Task: estimate the HSEsol result for neutral Zr_{Fe} in Zr2FeAl3 in R-3m (24-atom cell).
Answer: density of states within about 0.4 eV of the Fermi level 0.434 states/eV per atom and largest spin moment on one atom 2.909 μB

Q: What does r2SCAN give for neutral Va_{N} in NbO-type molybdenum mononitride (24-atom cell)?
A: The density of states within about 0.4 eV of the Fermi level is 0.429 states/eV per atom.

Task: estimate the PBEsol result for the (100) surface plane of MgHg4Se5 in I-4m2 (6.5 Å film).
Answer: ionization energy 5.24 eV

Q: What does PBEsol give for the (110) surface plane of Pt5Pd in P4/mmm (7.8 Å film)?
A: The work function is 5.64 eV.

Q: What does HSE06 give for Ag7AuCuSn2 in Cm (remark: doubtful: the cell and its end members may not have kept one structure)?
A: The energy of mixing from Au8CuSn2 and Ag8CuSn2 in the C2/m structure is -9.123 meV/atom.

Q: What does HSE06 give for Cu3SbTe4 in Fmm2?
A: The theoretical band gap is 0.00 eV.

Q: What does MS-PBEl give for Al_{Si} (site 1 of 4) in Ge2Si in Pmm2 (1 in 16)?
A: The theoretical widest gap near the Fermi level is 0.584 eV and the theoretical gap between filled and empty levels is 0.000 eV.

Task: estimate the r2SCAN+rVV10 result for NiAu2 in I4/mmm.
Answer: density of states within about 0.4 eV of the Fermi level 1.150 states/eV per atom

Task: estimate the HSE06 result for Sb substituting for Si (site 4 of 4) in Co5Ni3Si4 in Pm (1 in 8).
Answer: density of states within about 0.4 eV of the Fermi level 0.352 states/eV per atom

Q: What does LAK give for a sheet of Sb2SeTe2 in P-1 (2 layers)?
A: The theoretical smallest direct gap is 0.671 eV.
Experiment gives bulk Sb2SeTe2 (alloy, R-3m) a band gap of 0.24 eV (300 K, infrared transmission).

Task: estimate the r2SCAN result for Nb3Pd in Cmmm.
Answer: density of states within about 0.2 eV of the Fermi level 0.826 states/eV per atom and mean Fermi velocity 4.744 10⁵ m/s

Q: What does r2SCAN give for the (100) surface plane of ZrTaAg in P4/nmm (5.1 Å film)?
A: The work function is 3.63 eV.